layered caesium antimony iodide | HSE06@PBE | calculated minimum direct band gap: 2.041 eV
aluminium nitride, under biaxial strain of +2.4% in the (11$\bar{2}$0) plane | PBE+D3(BJ) | volume per atom: 11 A^3/atom [measured: unstrained AlN (P63mc): volume 10.43 Å³/atom (diffraction)]
ordered Si$_{0.75}$Ge$_{0.25}$O$_2$ in R$\bar{3}$, under biaxial strain of +3% in the (0001) plane | r²SCAN | average electron effective mass: 0.41 m0
Mn2Co4GaGe in R-3m | r²SCAN | density of states within about 0.2 eV of the Fermi energy: 0.426 states/eV per atom | spin polarization around the Fermi energy: 58.51 % | maximum local spin moment: 3.005 Bohr magnetons
scandium orthoaluminate in R3c, under biaxial strain of +1.5% in the (0001) plane | SevenNet-0 (machine-learned potential) | volume per atom: 10 A^3/atom [measured: unstrained ScAlO3 (Pnma): volume 9.30 Å³/atom (293 K, diffraction)]
Sn3SiGe4 in Cm, +1% biaxial strain in the (001) plane | WC | volume per atom: 28 A^3/atom
ordered PbSi$_{0.5}$Ge$_{1.5}$ in P3m1 | r²SCAN+rVV10 | density of states within about 0.2 eV of the Fermi energy: 0.111 states/eV per atom
NbFeMn$_2$O$_6$ in R3 | r²SCAN | maximum local spin moment: 4.490 Bohr magnetons
InY$_2$N$_3$ in P$\bar{3}$m1 | PBEsol | frequency of the lowest Γ-point optical mode (negative values denote imaginary frequencies): 96.33 cm^-1 | mean clamped-ion dielectric constant: 9.157
Sn$_4$S$_2$SeTe in Pm | revTPSS (remark: doubtful: it includes the strain energy of another functional's geometry) | ΔE$_f$: -0.4 eV/atom
InBN$_2$ in P$\bar{4}$m2 | GW (G0W0@PBE) | calculated minimum direct band gap: 1.428 eV
MgCd2ZnO4 in Pm | vdW-DF | calculated minimum direct band gap: 0.785 eV
tantalum(V) oxide in Pmm2, uniaxially strained by +3% along [010] | PBEsol | first-shell O bond distance (max.): 2.130 angstrom | average lateral strain: -0.564 %
RbAu in Pm-3m, -1.5% biaxial strain in the (001) plane | PBE0 | calculated bandgap energy: 0.8 eV
NiRuWTi in P4mm | PBE | density ρ: 11.34 g/cm³ | average nearest-neighbor distance: 2.546 angstrom | lattice parameter a: 3.139 angstrom | lattice constant c: 5.820 angstrom | Ni-site bond length averaged over the 14 nearest neighbours: 2.807 angstrom
SnZrCa$_2$O$_6$ in Fm$\bar{3}$m | PBEsol | calculated bandgap energy: 3.7 eV